| Formula | Space group | System | experiment | Method | Average volume per atom [A^3/atom] |
|---|---|---|---|---|---|
| Na4SeS | Pmmn | 2 + 2 superlattice | - | GGA-PBEsol | 24 |
| rhombohedral LaBiSc₂O₆ | R3, No. 146 | - | - | CAM-B3LYP+SOC | 14 |
| tetragonal MoW₃O₁₂ | P4, No. 75 | - | - | HSE06 | 14 |
| rhombohedral In₃Ga₅P₂As₆ | R3m, No. 160 | P = 3 GPa | - | r2SCANh+SOC | 23 |
| tetragonal CaAl₂Te₄ | P4/nbm, No. 125 | (001)-plane biaxial strain: +1% | - | SevenNet-l3i5 (machine-learned potential) | 33 |
| scheelite-type ZrGeO₄ | - | (001)-plane biaxial strain: +0.75% | unstrained ZrGeO4 (I41/a): volume 10.41 Å³/atom (diffraction) | r²SCAN | 11 |
| cubic TiRhAs | F4̄3m, No. 216 | +2% strain applied along the [111] axis | unstrained TiRhAs (Pnma): volume 14.88 Å³/atom (diffraction) | HSE06 | 17 |
| rhombohedral Hg₆MgS₂Se₅ | R3m, No. 160 | - | - | r²SCAN | 28 |
| tetragonal CsBe₄P₃ | P4/mmm, No. 123 | +1% strain applied along the [100] axis | - | GGA-PBEsol | 17 |
| Ir2CuZn | P4mm | +1.5% uniaxial strain along [100] | - | optB88-vdW | 14 |
| BaMgPH | P63mc | -3% biaxial strain in the (0001) plane | - | HSE06 | 22 |
| orthorhombic Hf₃Zr₂TiAu₃Cu₃ | Cmm2, No. 35 | - | - | r2SCAN+rVV10 | 18 |
| hexagonal MgBe₃Se₄ | P6₃mc, No. 186 | - | - | GGA-PBEsol | 19 |
| rhombohedral Co₃IrGeSi₃ | R3, No. 146 | - | - | HISS | 11 |
| Ti4PbGe | P-6m2 | - | - | r²SCAN | 17 |
| tetragonal Rb₂GeF₄Br₂ | I4/mmm, No. 139 | - | - | r2SCAN+rVV10 | 24 |
| monoclinic Sr₂YAgSe₄ | P2/m, No. 10 | - | - | MS0 | 28 |
| Ti6Zn2C | P-62m | - | - | r2SCAN+SOC | 15 |
| SrLaSi2 | Cmcm | - | - | HISS | 27 |
| Ca3SnS4 | P4/mmm | - | - | rev-vdW-DF2 | 23 |
| LaLuSbBi | Cm | - | - | GGA-PBEsol | 31 |
| monoclinic In₂Te₂BrI | Cm, No. 8 | - | - | r2SCAN+D3(BJ) | 38 |
| trigonal CaMg₂BiAs | P3m1, No. 156 | - | - | GGA-PBEsol | 26 |
| monoclinic BaNbP₂O₈ | C2/m, No. 12 | +2.25% strain applied along the [100] axis | - | GGA-PBEsol | 15 |